Simulation summary

Calculations on Gd1 K1 O3 Pd1 [#12] with DFT-PBEsol yield a magnetic moment per atom of 1.17 μ_B/atom.
With DFT-PBEsol, we obtain for AgPd3Zn2Si4 [C2] a DOS within ~0.4 eV of E_F of 0.284 states/eV per atom, a Hill-averaged shear modulus G_H of 40.78 GPa, an aggregate Young's modulus Y (VRH) of 110.2 GPa, a Γ-point frequency of the computational cell's topmost phonon branch of 412.7 cm⁻¹, an enthalpy of mixing ΔH_mix from the C2/m end members Pd2ZnSi2 and Ag2ZnSi2 of -8.588 meV/atom and a VRH Poisson's ratio of 0.351.
With DFT-PBEsol, we obtain for the CaAl2Si2-type BaMg2As2(11-20) surface (film thickness 13.4 Å) an E_vac − E_VBM of 4.09 eV.
Calculations on a Hg atom occupying an Ag lattice site (HgAg) in Ag1 Ca2 In1 [#225] (1 of 8 replaced) with mBEEF (remark: doubtful: it includes the strain energy of another functional's geometry) yield a substitutional energy of -0.64 eV.
With DFT-r2SCAN, we obtain for a neutral Ga-on-N antisite (site 1 of 2) in Hf5Ga2N3 [R-3m] (40-atom cell, from the pure elements) an E_f of 6.57 eV.
Calculations on Cu2 Ga12 La1 Sr1 [#139] with DFT-r2SCAN yield a formation energy from the elements of -0.39 eV per atom.
Calculations on As1 Cd6 K3 P5 Rb3 [#157] with DFT-HSE06 yield a V/N of 29.7 Å³ per atom.
With DFT-r2SCAN, we obtain for Al3 Cu1 Ru1 [#107] an a of 3.122 Å, a unit cell dimension c of 13.87 Å, a crystal density of 6.032 g/cm3, a nearest-neighbor distance averaged over all atoms of 2.555 Å and a minimum nearest-neighbour distance of 2.538 Å.
Calculations on a neutral vacant Ni site (VNi) in Nb1 Ni2 [#139] (27-site supercell, μ_Ni at the Ni-rich limit) with DFT-r2SCAN yield an E_f of 1.75 eV.
Experimentally, undoped Sr3V2O8 (R-3m) has a band gap of 3.45 eV (powder, 295 K, UV-visible diffuse reflectance). With DFT-HSE06, we obtain for an As atom occupying a vanadium lattice site (As_V) in palmierite-type Sr3V2O8 (1 of 4 replaced) a calculated largest energy gap near the Fermi level of 5.493 eV and a calculated HOMO-LUMO gap of 5.493 eV.
With DFT-PBEsol, we obtain for C1 N3 S3 Sc8 [#166] a DOS within ~0.4 eV of E_F of 0.354 states/eV per atom.
Calculations on Se substituting for Te in La4SbAs2Te [P2/m] (1 in 4) with DFT-PBEsol yield a DOS within ~0.4 eV of E_F of 0.313 states/eV per atom.
With DFT-PBEsol, we obtain for a neutral Sc vacancy in Mg7Sc [I4/mmm] (72-atom cell) a DOS within ~0.4 eV of E_F of 0.560 states/eV per atom.
Calculations on a Mo atom occupying a Ta lattice site (MoTa) in hexagonal Ta2N [#162] (1 of 18 replaced) with DFT-PBEsol yield a DOS within ~0.4 eV of E_F of 0.406 states/eV per atom.
Calculations on the Co2 N2 Sr1(100) surface [#140] (film thickness 6.0 Å) with HISS yield a calculated bandgap of 1.03 eV.
With HISS, we obtain for the I6 Mn1 Sb1 Tl1(11-20) surface [#149] (film thickness 15.0 Å) an E_vac − E_VBM of 6.87 eV.
With MS-B86bl, we obtain for the Mg1 Sb2 Zr1(10-10) surface [#164] (film thickness 3.5 Å) (remark: doubtful: it includes the strain energy of another functional's geometry) a specific surface energy of 0.87 J/m².
Calculations on TaFeAs [P-62m] with DFT-r2SCAN (remark: doubtful: it relaxed to a cell whose proportions differ from the given one's by over 8%) yield a DOS within ~0.4 eV of E_F of 0.476 states/eV per atom, a degree of spin polarisation around E_F of 15.04 % and a maximum spin magnetic moment on a single atom of 2.261 μB.
Calculations on Ca2Ag2BiSb [Pmc21] with DFT-PBEsol yield a formation energy from the elements of -0.65 eV per atom.
With MACE-MPA-0 (machine-learned potential), we obtain for Cu2 La1 Ni1 [#2] (remark: doubtful: it relaxed to a cell whose proportions differ from the given one's by over 8%) a lowest zone-centre optic mode frequency (negative when imaginary) of 49.62 cm⁻¹.
With SevenNet-0 (machine-learned potential), we obtain for Cu1 Mg11 Y1 [#12] a formation energy from the elements of -0.02 eV per atom.
Calculations on a neutral vacant Ga site (VGa) in Au3 Ga1 Mg4 [#123] (32-site supercell) with DFT-r2SCAN yield an average outward relaxation of the first-neighbor shell around the defect of -0.069 Å and a largest displacement magnitude among host-lattice atoms of 0.163 Å.
Calculations on a neutral vacant Al site (VAl) (site 4 of 5) in ordered In0.125Al0.875N [#8] (32-site supercell) with DFT-HSE06 yield a calculated largest energy gap near the Fermi level of 1.199 eV, a calculated HOMO-LUMO gap of 1.052 eV, a net magnetic moment of the simulation cell (spin only) of 3 μB and a maximum spin magnetic moment on a single atom of 0.638 μB.
Calculations on a Bi atom occupying a Ta lattice site (BiTa) in B-Ta2O5 (1 of 8 replaced) with DFT (LDA) (remark: doubtful: it includes the strain energy of another functional's geometry) yield a substitutional energy of 7.80 eV.